Calculated properties

Compound	Symmetry	System	Theory	Remark	Result	observed
Na2AlGaS4	I-4	-	DFT-HSE06	-	calculated energy band gap 4.28 eV	-
YWN$_3$	R3c	P = 2.5 GPa	DFT-PBEsol	-	lowest zone-center optical phonon frequency (negative if imaginary) 116.3 1/cm; orientationally averaged electronic relative permittivity ε$_r$,∞ 13.47; long-wavelength index of refraction (isotropic average) 3.670	-
chalcopyrite CuGaSe$_2$	-	P = 4 GPa	r²SCAN+D3(BJ)	-	cell volume per atom 20.4 Å^3/atom	CuGaSe2 (I-42d) at ambient pressure: volume 21.76 Å³/atom (293 K, diffraction)
SrCaNi$_2$Ag$_2$Si$_4$	C222	-	HISS	-	calculated energy band gap 0.00 eV	-
C6H4ClNO2	P1	at 3 GPa	HSE06+D3(BJ)	without LO-TO splitting	maximum zone-center phonon frequency (no LO-TO splitting) 3271 1/cm	-
ZnCdGeSiAs4	I-4	-	DFT-PBEsol	-	heat of formation -0.05 eV per atom	-
HfIr$_2$Ga	I4/mmm	-2.4% (001) biaxial strain	HSE03+SOC	-	cell volume per atom 15.2 Å^3/atom	-
Fe$_5$Ni	P4/mmm	[001] axis strained uniaxially by -3%	DFT-r2SCAN	not the ground state	lowest zone-center optical phonon frequency (negative if imaginary) 70.91 1/cm	-
BaAg2Ge3	P6/mmm	-	DFT-r2SCAN	-	volumetric mass density 7.071 g/cm³; average nearest-neighbor distance 2.887 Å; lattice parameter a 5.960 Å; c-axis length 4.358 Å; mean bond length between the Ge site and its 8 nearest neighbours 2.878 Å	-
MoNi	Pmma	with the lattice vectors of MoPt	WC	-	DOS near E$_F$ (about ±0.2 eV) 1.095 states/eV per atom; average v$_F$ 2.704 10⁵ m/s	-
B$_3$NP$_2$	Imm2	-	DFT-PBEsol	-	heat of formation -0.43 eV per atom	-
TiAuZn$_2$	Fm$\bar{3}$m	-	WC	-	heat of formation -0.25 eV per atom	-
NbRh$_3$Al$_2$	P4/mmm	-	DFT-HSE06	-	bulk modulus K 231 GPa	-
AgTaSe3	Cmcm	-	TPSS	-	calculated energy band gap 0.00 eV	-
Hf$_3$N	R$\bar{3}$c	-	r²SCAN+SOC	-	DOS near E$_F$ (about ±0.2 eV) 0.628 states/eV per atom	-
thortveitite-type Y$_2$Si$_2$O$_7$	-	+1.5% (100) biaxial strain	DFT-PBEsol	-	total (electronic + ionic) dielectric constant 9.3	-